First-principles data

According to GGA-PBE, PbSi2C3 (Imm2, orthorhombic) (+2.4% [010] uniaxial strain, lateral dimensions fixed) has a calculated energy gap of 0.53 eV.
At the PBE0@PBE level, ordered HfS0.25Se1.75 (Cm, monoclinic) shows a calculated energy gap of 1.70 eV.
At the HSE06@PBE level, Pb2GaTaN4 (P4mm) (at 9 GPa) shows a calculated energy gap of 0.97 eV.
According to B3LYP, SnSi2Ge3 (P3m1, trigonal) has a calculated energy gap of 1.02 eV.
According to PBE+D3, Si3As4 (P31c, trigonal) (biaxially strained by -3.6% in the (0001) plane, cell otherwise fixed) (remark: doubtful: the gap is so narrow that the bands may be crossed or inverted) has a calculated energy gap of 0.03 eV.
According to PBE+D3(BJ), AgBiO2 (P4mm, tetragonal) (remark: doubtful: the gap is so narrow that the bands may be crossed or inverted) has a calculated energy gap of 0.12 eV.
At the GGA-PBE level, MnPd2As (Fm-3m) shows a calculated energy gap of 0.00 eV.
According to GGA-PBEsol, MnFeNi2 (Pmm2, orthorhombic) (-1.2% [100] uniaxial strain) has a calculated energy gap of 0.00 eV.
At the GW (G₀W₀@PBE) level, InScNP (P3m1) (+1.5% biaxial strain in the (0001) plane) shows a calculated energy gap of 1.95 eV.
At the LDA level, Ga4As3P (Cm) (-3% biaxial strain in the (001) plane) shows a calculated energy gap of 0.64 eV. As measured, Ga4As3P (alloy, F-43m) has a band gap of 1.72 eV (film, photoluminescence).
At the optB88-vdW level, CSiO4 (P-6m2, hexagonal) shows a calculated energy gap of 5.37 eV.
At the r²SCAN level, K4ZnP2 (R-3m, rhombohedral) shows a calculated energy gap of 1.23 eV.
At the HSE06@PBE level, Ge2N2O (Cmc2_1, orthorhombic) (+3% [010] uniaxial strain, lateral dimensions fixed) shows a calculated energy gap of 3.97 eV.
According to HSE06@PBE, ordered Mg0.25Cd0.25Zn0.5O (Pm, monoclinic) has a calculated energy gap of 2.31 eV.
At the HSE level, CuF (P6_3mc, hexagonal) shows a calculated energy gap of 1.61 eV.
At the LDA level, ZnWO4 (I4_1/a, tetragonal) shows a calculated energy gap of 1.86 eV.